Simulation summary

## P4SO6 (P21/c)
RS-DDH results
computed band gap Eg: 5.96 eV

## Cd2SnSe3S (Cm), +3.6% [001] uniaxial strain
hybrid DFT (HSE06) results
computed band gap Eg: 2.12 eV

## fluorine (R-3m), under 8 GPa
rVV10 results
remark: doubtful: two programs disagree under rVV10
computed band gap Eg: 1.45 eV

## Pt2CoRu5Al8 (I4/mmm), +2% biaxial strain in the (100) plane
vdW-DF2 results
computed band gap Eg: 0.00 eV

## FeIr2Co intermetallic (Pmmn)
vdW-DF-cx results
computed band gap Eg: 0.00 eV

## SrFe2Se4 (I4/m), +1.6% biaxial strain in the (001) plane
hybrid DFT (HSE06) results
computed band gap Eg: 0.00 eV

## Ti4AlC2O (P-6m2)
hybrid DFT (HSE06) results
computed band gap Eg: 0.00 eV

## platinum silicide (Pt2Si3) (P-4c2)
hybrid DFT (HSE06) results
computed band gap Eg: 0.00 eV

## Nb2SbO7F (Cmmm), +1.5% biaxial strain in the (001) plane
TASK results
computed band gap Eg: 2.39 eV

## chromium tin carbide (Cr2SnC) (R3m)
hybrid DFT (HSE06) results
computed band gap Eg: 0.00 eV

## Cr3W6Re2 intermetallic (C2/m)
vdW-DF-C09 results
computed band gap Eg: 0.00 eV

## Sc2S3 (Fddd)
hybrid DFT (HSE06) results
computed band gap Eg: 2.00 eV
expt.: optical gap 2.53 eV (at an unstated temperature, by diffuse reflectance, on a powder)

## C10H6Al2F4N4 (C2/m)
HSE06+D3 results
computed band gap Eg: 4.90 eV

## strontium pyroniobate (Cmc21), -3% [100] uniaxial strain
SCAN results
computed band gap Eg: 3.36 eV
expt.: unstrained Sr2Nb2O7 (layered perovskite, Cmc21): band gap 3.9 eV

## Pb2H3I (P-3m1)
hybrid DFT (HSE06) results
computed band gap Eg: 0.00 eV

## LiVPtCd intermetallic (F-43m)
HSE12+SOC results
computed band gap Eg: 0.71 eV

## orthorhombic TiNiSi (Pnma), +3.6% shear strain between [010] and [001]
DFT (PBEsol) results
computed band gap Eg: 0.00 eV

## TlPtPO6 (P312), in the TlPtAsO6 lattice
TPSS results
remark: doubtful: the gap is so narrow that the bands may be crossed or inverted
computed band gap Eg: 0.02 eV

## ordered Hf0.75Ti0.25TaSi (Amm2), -3% [010] uniaxial strain
BEEF-vdW results
computed band gap Eg: 0.00 eV

## Ti3MoAl2 intermetallic (P4/mmm)
PBEsol+DMFT results
computed band gap Eg: 0.00 eV

## Ba4CaTe5 (R-3m), +3% biaxial strain in the (0001) plane
hybrid DFT (HSE06) results
computed band gap Eg: 2.17 eV

## AlHf2NbO8 (I-4m2)
RS-DDH results
computed band gap Eg: 4.61 eV

## CuInSn intermetallic (R-3m)
HISS+SOC results
computed band gap Eg: 0.00 eV

## dicobalt carbide (Pnnm), -0.75% [100] uniaxial strain
r2SCAN-L results
computed band gap Eg: 0.00 eV